| crystal | symmetry | case | theory | V/N [Å^3/atom] | experimental value |
|---|---|---|---|---|---|
| BaZn3In | I4mm | - | LDA | 21.7 | - |
| Mg2SiTe4 | I-42m | - | GAM | 36.6 | - |
| Mg2GeO4 (magnesium orthogermanate) | Cmc21 | - | MACE-MPA-0+D3(BJ) (machine-learned potential) | 9.5 | Mg2GeO4 (Fd-3m): volume = 10.01 Å³/atom (diffraction) |
| Y2FeZnC | P4/mmm | +2.4% uniaxial strain along [110] | HSE06 | 17.9 | - |